When orthorhombic Sc2AgMg in Cmcm is calculated with AM05 (remark: doubtful: it includes the strain energy of another functional's geometry), the energy of formation is -0.14 eV per atom.

When tetragonal FeNiZn4Ag2 in P4/mmm is calculated with GGA-PBEsol, the energy of formation is 0.00 eV per atom.

We ran RPA@r²SCAN on tetragonal ScRh2NiB in P4/mmm and found that its energy of formation is -0.70 eV per atom.

When orthorhombic Hf2ZrN in Cmmm is calculated with GGA-PBEsol, the energy of formation is -1.06 eV per atom.

When rhombohedral V2Co3Rh3 in R-3m (1 + 1 superlattice) is calculated with GGA-PBEsol, the energy of formation is -0.25 eV per atom.

When Ba2MgCu3Sb2P2 in Pmm2 (1 + 1 superlattice) is calculated with GGA-PBEsol, the energy of formation is -0.57 eV per atom.

When tetragonal AuInGeS4 in I-4 is calculated with SevenNet-l3i5 (machine-learned potential), the energy of formation is -0.28 eV per atom.

We ran LAK on orthorhombic ordered SrSe0.25S0.25Te0.5 in Pmm2 (remark: doubtful: it includes the strain energy of another functional's geometry) and found that its energy of formation is -2.11 eV per atom.

When VCoSiGe in P21/m (2 + 2 superlattice) is calculated with HSE, the energy of formation is -0.18 eV per atom.

We ran MS-PBEl on Nb2MoRu4Ag in P4/mmm and found that its energy of formation is -0.01 eV per atom.

We ran MACE-MPA-0+D3(BJ) (machine-learned potential) on Y2H2ClI3 in P3m1 and found that its energy of formation is -1.64 eV per atom.

We ran GGA-PBEsol on monoclinic ordered Ba0.5Ca0.5Pt2BiSb in P2_1/m (2 + 2 superlattice) and found that its energy of formation is -0.68 eV per atom.

We ran LDA on tetragonal ordered InAs0.5P0.5 in P4/mmm (1 + 1 superlattice) and found that its energy of formation is -0.05 eV per atom.

In the lab, HfPd (Cmcm) shows a formation enthalpy of -0.6986 eV/atom (high-temperature mixing calorimetry at 1400 K). We ran rSCAN on HfPd in P4/nmm and found that its energy of formation is -0.66 eV per atom.

When trigonal TaCoNiAl in P3m1 (3 + 3 superlattice) is calculated with GGA-PBEsol, the energy of formation is -0.47 eV per atom.

Measurements on RuSi2 (phase not stated) find a formation enthalpy of -16 kcal/mol (298 K). We ran SCAN on tetragonal RuSi2 in P4/mmm and found that its energy of formation is -0.46 eV per atom.

We ran HSE on orthorhombic ZrSnGe2O8 in Cmmm (2 + 2 superlattice) and found that its energy of formation is -2.13 eV per atom.

When tetragonal Ta5Cu in P4/mmm is calculated with vdW-DF2 (remark: doubtful: it includes the strain energy of another functional's geometry), the energy of formation is 0.12 eV per atom.

We ran LDA on tetragonal Au4Ni in I4/mmm (remark: doubtful: it includes the strain energy of another functional's geometry) and found that its energy of formation is 0.06 eV per atom.

We ran r²SCAN on orthorhombic NbNiPt in Pmmm (1 + 1 superlattice) and found that its energy of formation is -0.52 eV per atom.

When cubic KRuO3 in Pm-3m is calculated with RPA@r²SCAN, the energy of formation is -1.21 eV per atom.

When orthorhombic Ti4PdCu in Cmmm is calculated with r²SCAN, the energy of formation is -0.29 eV per atom.

When orthorhombic CoTeS in Pmn2_1 is calculated with HSE (remark: doubtful: it includes the strain energy of another functional's geometry), the energy of formation is -0.35 eV per atom.

When monoclinic Ag2ScAlO4 in P2/m (3 + 3 superlattice) is calculated with MACE-MPA-0 (machine-learned potential), the energy of formation is -2.22 eV per atom.